{"compound": "Ni6SnSb", "space_group": "P-6m2", "method": "SevenNet-l3i5 (machine-learned potential)", "remark": "without LO-TO splitting", "highest Γ-point phonon frequency [cm^-1]": 251}
{"compound": "Ba1 O2 S2 Sr1 Zn2", "space_group": "P3m1", "method": "DFT-HSE06", "computed direct gap E_g,dir [eV]": 3.731}
{"compound": "InAl4P3As2", "space_group": "I-4m2", "method": "MS1", "heat of formation [eV/atom]": -0.61}
{"compound": "orthorhombic tungsten monophosphide", "system": "(001)-plane biaxial strain: +1.5%", "method": "DFT-HSE06", "remark": "without LO-TO splitting", "highest Γ-point phonon frequency [cm^-1]": 432}
{"compound": "Pt1 Ti1 Zn1", "space_group": "P4mm", "method": "DFT-PBEsol", "bulk modulus B [GPa]": 165}
{"compound": "BaMnSb", "space_group": "P4/nmm", "method": "HSEsol", "remark": "not the ground state", "lowest Γ-point phonon frequency excluding acoustic modes (imaginary reported as negative) [cm^-1]": 62.21}
{"compound": "Ge1 Pt1 Zr1", "space_group": "F-43m", "system": "pressure: 1.5 GPa", "method": "DFT-r2SCAN", "cell length a [Å]": 6.151, "crystallographic density D_x [g cm⁻³]": 10.24, "avg. NN distance r_NN [Å]": 2.664, "shortest Zr nearest-neighbour distance [Å]": 2.664, "maximum distance from Zr to its first-shell neighbors [Å]": 2.664, "dilatation ΔV/V [%]": -0.924}
{"compound": "Ru1 W7", "space_group": "C2/m", "method": "r2SCAN+SOC", "volume [Å3/atom]": 15.7}
{"compound": "Se1 Te1 Zn2", "space_group": "P-4m2", "method": "DFT-r2SCAN", "highest phonon frequency at q = 0 for the cell used in the calculation [cm^-1]": 193.4, "mixing enthalpy with respect to F-43m ZnTe and F-43m ZnSe [meV per atom]": 25.27}
{"compound": "4Hb-tantalum disulphide", "system": "(0001)-plane biaxial strain: +0.5%", "method": "r2SCAN+D3(BJ)-ATM", "density of states within about 0.4 eV of the Fermi energy [states/eV per atom]": 0.523, "E_strained − E_unstrained [meV per atom]": 0.767, "average in-plane stress (tensile positive) [GPa]": 1.232}
{"compound": "Ag2 Cs1 F6 Rh1", "space_group": "R-3", "method": "DFT-PBEsol", "remark": "without LO-TO splitting", "highest Γ-point phonon frequency [cm^-1]": 499}
{"compound": "NaCaTeI", "space_group": "R3m", "method": "WC", "computed E_g [eV]": 2.52}
{"compound": "As2 Lu1 O8 Sc1", "space_group": "I-4m2", "system": "[001]–[100] shear strain: +4.5%", "method": "optB88-vdW", "computed direct gap E_g,dir [eV]": 3.420}
{"compound": "Cr1 Mn2 Pd1", "space_group": "Fm-3m", "method": "DFT-r2SCAN", "volume [Å3/atom]": 15.5}
{"compound": "chalcopyrite cadmium tin diphosphide", "method": "PET-OMAD-S (machine-learned potential)", "volume [Å3/atom]": 25.0}
{"compound": "AlN (aluminium nitride)", "space_group": "P4_2/mnm", "system": "(110)-plane biaxial strain: -1%", "method": "DFT-HSE06", "computed direct gap E_g,dir [eV]": 5.366, "lab value": "AlN (F-43m): smallest direct gap = 5.93 eV (film, spectroscopic ellipsometry)"}
{"compound": "O4 Pt1 V1", "space_group": "I4_1md", "method": "DFT-HSE06", "remark": "not the ground state", "computed E_g [eV]": 2.24}
{"compound": "AlInGa4P2Sb4", "space_group": "Cm", "method": "r2SCAN+SOC", "remark": "doubtful: it includes the strain energy of another functional's geometry", "mixing enthalpy with respect to P3m1 InGa2PSb2 and P3m1 AlGa2PSb2 [meV per atom]": 0.817}
{"compound": "Au1 Pd1", "space_group": "Pmma", "method": "N12", "remark": "without LO-TO splitting", "highest Γ-point phonon frequency [cm^-1]": 185}
{"compound": "Ag1 Au2 La1", "space_group": "I4/mmm", "system": "in the unit cell of LaRhAu2", "method": "r2SCAN+SOC", "density of states within about 0.2 eV of the Fermi energy [states/eV per atom]": 0.612, "Fermi-surface average of v_F [10⁵ m/s]": 4.606}
{"compound": "As1 Ba1 Cu1", "space_group": "P-6m2", "system": "in the unit cell of BaCuP", "method": "DFT-r2SCAN", "density of states within about 0.2 eV of the Fermi energy [states/eV per atom]": 0.281, "Fermi-surface average of v_F [10⁵ m/s]": 1.721}
{"compound": "Cl6 Na2 Rb1 Y1", "space_group": "R3", "method": "DFT-HSE06", "computed E_g [eV]": 6.78}
{"compound": "K1 O1 Rb5 S1 Te1", "space_group": "P4mm", "method": "mBEEF", "computed E_g [eV]": 0.83}
{"compound": "Ca1 Cd1 H6 Ru1", "space_group": "Cm", "method": "DFT-PBEsol", "G_Hill [GPa]": 42.55, "modulus of elasticity (Hill average) [GPa]": 107.0, "polycrystalline Poisson's ratio ν (Hill average)": 0.257, "longitudinal wave speed c_L in a polycrystal [km s⁻¹]": 4.996, "polycrystalline transverse sound velocity [km s⁻¹]": 2.857}
{"compound": "Al1 Ga3 N3 Sb1", "space_group": "P3m1", "method": "optB86b-vdW", "heat of formation [eV/atom]": -0.39}
{"compound": "Si2 Sn1", "space_group": "I4_1/amd", "system": "(110)-plane biaxial strain: -0.8%", "method": "DFT-HSE06", "computed direct gap E_g,dir [eV]": 0.554}
{"compound": "Heusler ZrNi2Ga", "space_group": "Fm-3m", "method": "DFT-HSE06", "volume [Å3/atom]": 13.9, "lab value": "volume = 14.21 Å³/atom (diffraction)"}
{"compound": "Y2CuZnAs2O2", "space_group": "P-4m2", "system": "+1.6% biaxial strain in the (110) plane", "method": "vdW-DF3-opt2", "density of states within about 0.2 eV of the Fermi energy [states/eV per atom]": 0.184}
{"compound": "SrGeF6 (strontium hexafluorogermanate)", "space_group": "Fm-3m", "system": "(111)-plane biaxial strain: +1.2%", "method": "rev-vdW-DF2", "E_strained − E_unstrained [meV per atom]": 0.459, "average in-plane stress (tensile positive) [GPa]": 0.403}
{"compound": "CuInSe2 (copper indium selenide)", "space_group": "P-4m2", "method": "PET-OMAD-S (machine-learned potential)", "directionally averaged lattice thermal conductivity κ_L at 300 K [W m-1 K-1]": 6.256, "lattice thermal conductivity κ_⊥ (normal to c) at 300 K [W m-1 K-1]": 6.554, "c-axis lattice thermal conductivity at 300 K [W m-1 K-1]": 5.660, "average lattice thermal conductivity of the isotopically pure crystal at 300 K [W m-1 K-1]": 6.309, "lab value": "CuInSe2 (chalcopyrite, I-42d): thermal conductivity = 3.7 W/(m K) (300 K), thermal conductivity = 0.086 W/(cm K)"}
{"compound": "BaBeSbH", "space_group": "P3m1", "method": "PET-OMAD-S (machine-learned potential)", "heat of formation [eV/atom]": -0.64}
{"compound": "Ca1 O3 Sr2", "space_group": "P-3m1", "method": "DFT (LDA)", "heat of formation [eV/atom]": -3.13}